First-principles data

According to PBEsol, lautite (CuAsS) (+2.25% biaxial strain in the (001) plane) has a cell volume per atom of 19.2 Å³/atom. Experimentally, unstrained CuAsS (Pnma) has a volume of 19.37 Å³/atom (diffraction).
According to PBE, AgGd2Ge2 (P4/mbm, no. 127) has an E_f of -0.71 eV atom⁻¹.
According to PBE, MoVC2 (Pmma, no. 51) (+0.5% biaxial strain in the (010) plane) has a DOS near E_F (about ±0.2 eV) of 0.624 states/eV per atom, a ΔE vs. the undeformed cell of 1.021 meV atom⁻¹ and a mean in-plane normal stress in the tension-positive convention of 3.441 GPa.
At the PBE+D3(BJ) level, Ca2H2ClBr (P4mm, no. 99) (-2% biaxial strain in the (001) plane) (remark: without LO-TO splitting) shows a maximum zone-center phonon frequency (no LO-TO splitting) of 1058 cm^-1.
According to PBE, a nanosheet of NbSeI2 (-2.4% biaxial strain in its plane) has a computed bandgap energy of 0.38 eV.
At the PBEsol level, WSiC2 (P3m1, no. 156) shows an a-axis lattice constant of 3.093 Å, a lattice parameter c of 16.65 Å, a ρ of 8.518 g/cc, a mean nearest-neighbour distance of 1.934 Å, a d_min(W–first shell) of 2.012 Å and a distance from W to its farthest first-shell neighbor of 2.125 Å.
According to HSE06@PBE, InGaP2 (P3m1, no. 156) (-2% uniaxial strain along [1-100]) has a computed bandgap energy of 1.25 eV. Experimentally, unstrained Ga0.5In0.5P (alloy, F-43m) has a band gap of 1.9 eV (298 K, direct, random alloy (disordered Ga/In)).
According to PBEsol, Lu3Sb5O12 (I-43m, no. 217) has a cell volume per atom of 15.0 Å³/atom.
At the r²SCAN level, a nanosheet of Ge2Bi2Te shows a workfunction of 4.21 eV.
At the WC level, a nanosheet of SnBiSbSe4 (remark: doubtful) shows an ionization potential of 5.54 eV.
According to PBE, VCrSe2 (C2/m, no. 12) (+1.2% uniaxial strain along [010]) has a DOS near E_F (about ±0.4 eV) of 0.617 states/eV per atom, a maximum local spin moment of 3.418 μ_B, a ΔE vs. the undeformed cell of 0.581 meV atom⁻¹ and a uniaxial stress (tension positive) of 1.059 GPa.
At the PBEsol level, Pb2AsTaO6 (Amm2, no. 38) (on the lattice of Pb2SbTaO6) shows a computed bandgap energy of 1.06 eV.
According to PBEsol, ScTaO4 (P-4m2, no. 115) (on the lattice of YTaO4) has a computed bandgap energy of 2.54 eV.
At the PBE level, a nanosheet of TiVZrS6 shows a net spin moment of 0.10 μB/atom.
According to r²SCAN, MoV3S8 (C2/m, no. 12) has a DOS near E_F (about ±0.4 eV) of 0.753 states/eV per atom.
According to PBE+D3(BJ), wurtzite AlAs (P63mc) has an isotropic aggregate V_P of 5.810 km/s, a transverse wave speed c_T in a polycrystalline solid of 3.271 km/s and a Debye temperature Θ_D from the average sound velocity of 382.0 K. In experiments on AlAs (F-43m), the longitudinal speed of sound is 5.7 km/s (approximate, derived from GaAs/AlAs superlattice line frequencies with elastic model, along growth axis, Raman folded acoustic phonons). In experiments on AlAs (sphalerite, F-43m), the Debye temperature is 400 K.